First-principles data

Task: estimate the PBEsol result for Zr2N2O in I4/mmm (remark: doubtful).
Answer: hole mass (harmonic mean over directions) 0.742 m_e

Task: estimate the r²SCAN result for HfZr2RuN4 (hafnium zirconium ruthenium nitride) in I4/mmm.
Answer: energy of formation -1.35 eV per atom

Task: estimate the PBEsol result for orthorhombic PbCsBr3 (+1.6% uniaxial strain along [001]).
Answer: volume 37.0 Å³ per atom
Experimentally, unstrained PbCsBr3 (Pnma) has a volume of 39.66 Å³/atom (293 K, diffraction).

Q: What does HSE06 give for Mg3CuGa3Ge2 (magnesium copper gallium germanide) in P-62m?
A: The energy of formation is -0.14 eV per atom.

Task: estimate the PBEsol result for intermetallic HfRhCo4 in F-43m.
Answer: volume 12.4 Å³ per atom

Task: estimate the r²SCAN result for Y2Pd2Ge (yttrium palladium germanide) in Immm.
Answer: resistivity at 300 K 57.0 μΩ cm

Task: estimate the HSE06 result for Al7P2As4Sb in R3m.
Answer: energy of formation -0.58 eV per atom

Task: estimate the r²SCAN result for Al2InPAs2 in I-4m2.
Answer: volume 23.7 Å³ per atom

Task: estimate the MACE-MPA-0+D3(BJ) (machine-learned potential) result for CsLiCdTe2 in I-4m2.
Answer: energy of formation -0.88 eV per atom

Task: estimate the r²SCAN result for Cu6BSn2 in Fm-3m.
Answer: density 8.513 g/cm³, mean distance to the nearest neighbour 2.227 Å, lattice constant a 7.890 Å and mean distance from the Cu site to its first shell of neighbours 2.066 Å

Task: estimate the PBEsol on HSE06 bands + SOC result for Zr2N2S in P-3m1 (-1.6% uniaxial strain along [0001]).
Answer: electron mobility at 300 K (mean over directions) 204.1 cm²/(V s), electron mobility at 300 K (along the stress) 128.0 cm²/(V s), electron mobility at 300 K (across the stress, on average) 242.1 cm²/(V s), hole mobility at 300 K (mean over directions) 206.7 cm²/(V s), hole mobility at 300 K (along the stress) 234.2 cm²/(V s) and hole mobility at 300 K (across the stress, on average) 192.9 cm²/(V s)

Q: What does OFR2 give for NbCoGa2 in P4/mmm?
A: The density of states within about 0.2 eV of the Fermi level is 0.422 states/eV per atom, the mean Fermi velocity is 4.985 10⁵ m/s, the spin polarisation near the Fermi level is 8.14 % and the largest spin moment on one atom is 0.589 μB.